First-principles data

DFT (r2SCAN) predicts that Hf$_{5}$NbC$_{6}$ (space group C2/m) has a bulk modulus of 258 GPa. hybrid DFT (HSE06) predicts that melilite-type Ca$_{2}$MgSi$_{2}$O$_{7}$ has a volume of 12.8 Å³ per atom. Experiment gives it a volume of 12.93 Å³/atom (diffraction). evGW0 gives rock salt SrPo a computed band gap of 3.12 eV. r2SCAN+rVV10 predicts that Y$_{3}$C$_{2}$ (space group Fddd) has a mean surface energy of the equilibrium shape of 1.22 J/m², a share of the equilibrium shape on its main form of face of 37 %, a flatness of the equilibrium shape of 1.06, an elongation of the equilibrium shape of 1.01, a sphericity of the equilibrium shape of 0.90 and a formation energy of a 5 nm particle of -0.220 eV per atom. hybrid DFT (HSE06) gives monazite-type SrSeO$_{4}$ a computed band gap of 5.95 eV. DFT (r2SCAN) gives BaTb$_{2}$MgO$_{5}$ (space group Immm) a formation energy of -3.45 eV per atom. DFT (r2SCAN) gives the (103) surface of Zr5Co4Ni (space group P4/mmm) a surface energy of 2.15 J/m². hybrid DFT (HSE06) predicts that KGaTe$_{2}$ (space group I-42d) has a computed least direct gap of 2.12 eV and a computed band gap with spin-orbit coupling of 1.98 eV. DFT (r2SCAN) gives the (11-1) face of Ba$_{3}$MoO$_{6}$ (space group P2$_{1}$/c) a surface energy of 0.62 J/m². r2SCAN, against HSE06's band edges gives interstitial H in beta-ZnP2 (space group P21/c) a defect's donor level, below the conduction-band bottom of 0.57 eV, a defect's deepest level, from the nearer band edge of 0.57 eV, a defect's acceptor level, above the valence-band top of 0.88 eV and a formation energy of interstitial H⁺ at the valence-band top of 1.03 eV. HSEsol gives Ca$_{5}$Pb$_{2}$HgBr$_{16}$ (space group Cm) a formation energy of -1.70 eV per atom. r2SCANh predicts that stannite-type copper zinc germanium sulfide has a magnetic moment of 0.00 μB per atom. hybrid DFT (HSE06) predicts that cristobalite-type BPO$_{4}$ has a magnetic moment of 0.00 μB per atom. a search for surface states (r2SCAN) gives orthorhombic perovskite LaYO$_{3}$ (remark: may differ on a face or cut of like energy) a computed reach of empty surface states into the gap of 0.99 eV, a computed reach of filled surface states into the gap of 0.38 eV and a computed part of the gap that surface states fill of 1.38 eV. DFT (r2SCAN) gives the (011) surface of Lu7Fe2Te2 (space group Imm2) (no spin) a surface energy of 0.75 J/m². DFT (r2SCAN) gives SrZnAl (space group Pnma) a density of 4.13 g/cm³, an energy above competing phases of 20 meV/atom, a cohesive energy of 2.55 eV/atom and a states at Fermi level of 0.59 per eV per atom.